Calculated properties

1. ScInN2 in P4/mmm, -3% uniaxial strain along [110]: DFT (r2SCAN) (remark: without LO-TO splitting) highest-frequency Γ mode without LO–TO splitting 521 cm-1
2. In3PAs2 in Imm2, orthorhombic: DFT (PBEsol) (remark: without LO-TO splitting) highest-frequency Γ mode without LO–TO splitting 306 cm-1
3. NbTiBa2O6 in P4/mmm, tetragonal: DFT (PBEsol) (remark: without LO-TO splitting) highest-frequency Γ mode without LO–TO splitting 599 cm-1
4. Pb4GeCSn2 in Pm, monoclinic: DFT (PBEsol) (remark: without LO-TO splitting) highest-frequency Γ mode without LO–TO splitting 537 cm-1
5. MgCdNF in P3m1, at 3 GPa: DFT (LDA) (remark: doubtful; without LO-TO splitting) highest-frequency Γ mode without LO–TO splitting 580 cm-1
6. Ge3Si in R-3m, rhombohedral, (0001)-plane biaxial strain: +0.5%: GFN1-xTB (tight binding) (remark: without LO-TO splitting) highest-frequency Γ mode without LO–TO splitting 378 cm-1
7. sodium lanthanum titanate (NaLaTi2O6) in P4/mmm, tetragonal: MACE-MPA-0 (machine-learned potential) (remark: without LO-TO splitting) highest-frequency Γ mode without LO–TO splitting 781 cm-1
8. InCuBr4 in R-3m, rhombohedral: MACE-MPA-0 (machine-learned potential) (remark: without LO-TO splitting) highest-frequency Γ mode without LO–TO splitting 305 cm-1
9. B2 ZnPd: DFT (LDA) (remark: without LO-TO splitting) highest-frequency Γ mode without LO–TO splitting 207 cm-1
10. molybdenum disulfide (MoS2), atomically thin sheet, -1.5% uniaxial strain along the shortest lattice vector: PET-OMAD-S (machine-learned potential) (remark: without LO-TO splitting) highest-frequency Γ mode without LO–TO splitting 464 cm-1
11. Sn2NiCu4Ag in Amm2, orthorhombic: MACE-MPA-0 (machine-learned potential) (remark: without LO-TO splitting) highest-frequency Γ mode without LO–TO splitting 192 cm-1
12. CuSbCl4 in C2/m, monoclinic: DFT (LDA) (remark: without LO-TO splitting) highest-frequency Γ mode without LO–TO splitting 259 cm-1
13. Cd3SeTe2 in P3m1, trigonal, uniaxial strain ∥ [0001]: -3.6%, transverse dimensions constant: bond-order (force field) (remark: without LO-TO splitting) highest-frequency Γ mode without LO–TO splitting 219 cm-1
14. BiSbSe3, atomically thin sheet: DFT (LDA) (remark: without LO-TO splitting) highest-frequency Γ mode without LO–TO splitting 207 cm-1
15. PdCoBaAs2 in I-4m2, tetragonal: MACE-MPA-0 (machine-learned potential) (remark: not the ground state; without LO-TO splitting) highest-frequency Γ mode without LO–TO splitting 196 cm-1
16. indium antimonide (InSb), using the GaSb cell parameters: LAK (remark: without LO-TO splitting) highest-frequency Γ mode without LO–TO splitting 223 cm-1; vs observed: unstrained InSb (zincblende, F-43m): highest zone-centre phonon 179.6 cm⁻¹ (300 K, polarized micro-Raman)